DFT results

With PBE+D3(BJ), we obtain for wurtzite CuI (P63mc) a bulk elastic modulus of 46 GPa. As measured, CuI (F-43m) has a bulk modulus of 36.6 GPa (powder, high-pressure neutron diffraction). With r2SCAN, we obtain for GaAl2P3 (P3m1) a bulk elastic modulus of 90 GPa. Calculations on Mg3Sb (Pm-3m) with PBEsol yield a bulk elastic modulus of 45 GPa. With PBEsol, we obtain for BaAl2 (Fd-3m) a bulk elastic modulus of 47 GPa. Calculations on CsRb3I2Br2 (I4/mmm) with PBE yield a bulk elastic modulus of 10 GPa. Calculations on Sr2AsF (P4/mmm) with SevenNet-l3i5 (machine-learned potential) yield a bulk elastic modulus of 41 GPa. Calculations on HgZnS2 (P63mc) (keeping the HgZnSe2 lattice) with Stillinger-Weber (force field) yield a bulk elastic modulus of 54 GPa. With PET-OMat-S+D3(BJ) (machine-learned potential), we obtain for In2SbI (P63mc) a bulk elastic modulus of 17 GPa. Calculations on AlMoCo2 (Cmmm) with PET-OMat-S (machine-learned potential) yield a bulk elastic modulus of 200 GPa. With LDA, we obtain for rutile-type SiO2 a bulk elastic modulus of 313 GPa. In the lab, it shows a bulk modulus of 316 GPa (stishovite, adiabatic). With r2SCAN, we obtain for Mg3SeTe2 (P3m1) a bulk elastic modulus of 40 GPa. Calculations on BaSrHf2O6 (P4/mmm) with PBEsol yield a bulk elastic modulus of 174 GPa. With PET-OMat-S (machine-learned potential), we obtain for α-Fe a bulk elastic modulus of 123 GPa. In experiments on it, the bulk modulus is 169.8 GPa (293 K, soft). With PBEsol, we obtain for CdInAlO4 (R3m) a bulk elastic modulus of 163 GPa. Calculations on AuSe3 (P4/mmm) with PBE+D3(BJ) yield a bulk elastic modulus of 65 GPa. With SevenNet-l3i5 (machine-learned potential), we obtain for PbPtBr6 (R-3m) (remark: doubtful: it relaxed to a cell whose proportions differ from the given one's by over 8%) a bulk elastic modulus of 15 GPa.